Calculated properties

compound & symmetry & case & functional & remark & result & measured \\
\hline
α-cristobalite germanium dioxide & - & aluminum incorporated on the germanium sublattice ($\mathrm{Al_{Ge}}$), 1 in 8 & PBEsol & - & ΔE$_{sub}$ -0.79 eV & - \\
trigonal WMoS$_{2}$Te$_{2}$ & P3m1, trigonal & neutral tellurium vacancy ($\mathrm{V_{Te}}$) (next to 3 Mo), 24-atom cell & r2SCANh & doubtful & net spin magnetic moment per cell 0.500 Bohr magnetons; largest single-site spin moment (m$_{max}$) 0.213 Bohr magnetons & - \\
monoclinic ordered Zr$_{0.5}$Ti$_{0.5}$O$_{2}$ & C2/m, monoclinic & (100) surface plane, 15.2 Å film & revPBE & - & EA 3.59 eV & - \\
RuIr2NiAl4 & Pmmm & - & r2SCAN & - & mean density of states in a window of roughly ±0.4 eV centred on E$_{F}$ 0.231 states/eV per atom; VRH shear modulus G 129.3 GPa; Young's modulus E in the Hill approximation 325.3 GPa; ν$_{H}$ 0.258; polycrystalline longitudinal sound velocity 6.164 km/s; polycrystalline transverse sound velocity 3.521 km/s & - \\
delafossite copper indium oxide & R$\bar{3}$m, rhombohedral & (11$\bar{2}$0) surface plane, 10.1 Å film & PBE & - & ionization potential 4.62 eV & - \\
BaZnF4 & Cmc21 & (110) surface, 8.0 Å film & RPBE & doubtful: it includes the strain energy of another functional's geometry & surface energy 0.46 J/m2 & - \\
cobalt(II) bromide & - & nanosheet & MS2 & - & magnetic moment 1.00 μ_B/atom & - \\
monoclinic AlScYN$_{3}$ & Pm, monoclinic & neutral aluminum vacancy ($\mathrm{V_{Al}}$) (6-fold site), 24-atom cell & SCAN & - & net spin magnetic moment per cell 3 Bohr magnetons; largest single-site spin moment (m$_{max}$) 0.440 Bohr magnetons & - \\
InGa2N3 & Cm & Al substituting for In (site 1 of 2), 1 in 4 & PBEsol & - & lattice constant a 16.93 Å; b lattice parameter 3.255 Å; unit cell dimension c 5.656 Å; mean dopant–neighbour distance over the 4 closest atoms 1.927 Å; relative change in volume per atom -3.165 % & - \\
trigonal NbTaCN & P3m1, trigonal & (11$\bar{2}$0) surface plane, 7.5 Å film & LDA & - & mean density of states in a window of roughly ±0.2 eV centred on E$_{F}$ 0.655 states/eV per atom & - \\
orthorhombic barium metatantalate & Pbam, orthorhombic & (100) surface plane, 9.1 Å film & PBEsol & - & mean NN distance 1.998 Å; slab thickness between the outermost nuclei 8.356 Å; minimum distance between any two atoms 1.826 Å & - \\
orthorhombic In$_{3}$SbAs$_{2}$ & Cmc2$_{1}$, orthorhombic & - & PBEsol & - & B$_{0}$ 51 GPa & - \\
orthorhombic hafnium oxide & Pca2$_{1}$, orthorhombic & (100) surface plane, 5.3 Å film & HSE06@PBE & - & calculated energy gap 5.88 eV & bulk HfO2 (phase not stated): band gap 5.93 eV \\
monoclinic TaBiS$_{4}$ & Cm, monoclinic & neutral tantalum vacancy ($\mathrm{V_{Ta}}$), 36-atom cell, from the pure elements & PET-MAD-S 1.6 (machine-learned potential) & doubtful: it includes the strain energy of another functional's geometry & ΔE$_{f}$ 4.67 eV & - \\
Li3Cl2Br & I4/mmm & - & PBEsol+D3(BJ) & - & elastic constant C$_{44}$ 24.88 GPa; ν$_{H}$ 0.217; polycrystalline longitudinal sound velocity 4.979 km/s; polycrystalline transverse sound velocity 2.992 km/s; Debye characteristic temperature from elastic data 386.1 K & - \\
monoclinic ZrTaTe$_{2}$S$_{2}$ & P2/m, monoclinic & - & r2SCAN+rVV10 & doubtful: it includes the strain energy of another functional's geometry & mixing energy relative to TaZrS$_{4}$ and TaZrTe$_{4}$ in the P2/m structure 25.97 meV/atom & - \\
monoclinic ordered Ga$_{0.25}$Al$_{0.75}$As & Cm, monoclinic & (010) surface plane, 6.0 Å film & HSE06@PBE & - & EA 4.23 eV & - \\
orthorhombic ordered Ga$_{0.75}$Al$_{0.25}$P & Amm2, orthorhombic & - & HSE03 & - & calculated energy gap 2.12 eV & - \\
Hf4C3N & Pm-3m & - & LDA & - & mean density of states in a window of roughly ±0.4 eV centred on E$_{F}$ 0.196 states/eV per atom & - \\
cubic TiZrSr$_{2}$O$_{6}$ & Fm$\bar{3}$m, cubic & - & rigid-ion Morse (force field) & doubtful: the cell and its end members may not have kept one structure & mixing energy relative to SrTiO$_{3}$ and SrZrO$_{3}$ in the Pm$\bar{3}$m structure -4.458 meV/atom & - \\
TaNbN & P31m & - & r2SCAN & - & lattice constant a 5.301 Å; unit cell dimension c 4.955 Å & - \\
cubic indium nitride & F$\bar{4}$3m, cubic & - & HSEsol & - & calculated energy gap 0.44 eV & band gap 0.61 eV (zincblende, direct) \\
cubic PbZr$_{3}$Ba$_{4}$O$_{12}$ & Im$\bar{3}$m, cubic & - & LDA & - & mixing energy relative to BaZrO$_{3}$ and BaPbO$_{3}$ in the Pm$\bar{3}$m structure -11.30 meV/atom & - \\
orthorhombic AsSbSe$_{3}$ & Pnma, orthorhombic & neutral arsenic vacancy ($\mathrm{V_{As}}$), 40-atom cell, from the pure elements & rVV10 & - & ΔE$_{f}$ 1.93 eV & - \\
tetragonal Hf$_{4}$Si$_{4}$P$_{2}$ICl & I4mm, tetragonal & - & PET-OMat-S (machine-learned potential) & - & formation enthalpy -0.70 eV per atom & - \\
WVS2Se2 & P3m1 & - & PBE+D3(BJ) & - & lattice constant a 3.214 Å; unit cell dimension c 12.19 Å & - \\
rhombohedral Al$_{7}$Mg & R$\bar{3}$m, rhombohedral & - & PBEsol & - & mean density of states in a window of roughly ±0.4 eV centred on E$_{F}$ 0.402 states/eV per atom & - \\
hexagonal SnKP & P6$_{3}$mc, hexagonal & neutral phosphorus vacancy ($\mathrm{V_{P}}$), 24-atom cell, from the pure elements & PET-OMat-S (machine-learned potential) & - & ΔE$_{f}$ 1.29 eV & - \\
HgZnSe2 & P3m1 & Sb substituting for Se (next to 3 Hg and 1 Zn), 1 in 16 & PBEsol & - & ΔE$_{sub}$ 1.38 eV & - \\
hexagonal ScBC & P6$_{3}$/mmc, hexagonal & (11$\bar{2}$0) surface plane, 4.4 Å film & r2SCAN & - & surface energy 2.18 J/m2 & - \\
monoclinic Sn$_{2}$Ge$_{2}$SeTe$_{3}$ & Cm, monoclinic & (010) surface plane, 10.8 Å film & RPBE & - & EA 3.75 eV & - \\
cubic boron nitride & - & (110) surface plane, 7.7 Å film & HSE06@PBE & - & calculated lowest direct band-gap energy E$_{dir}$ 4.634 eV & BN (hexagonal (h-BN), P63/mmc): smallest direct gap 6.4 eV (film, 300 K, photocurrent spectroscopy) \\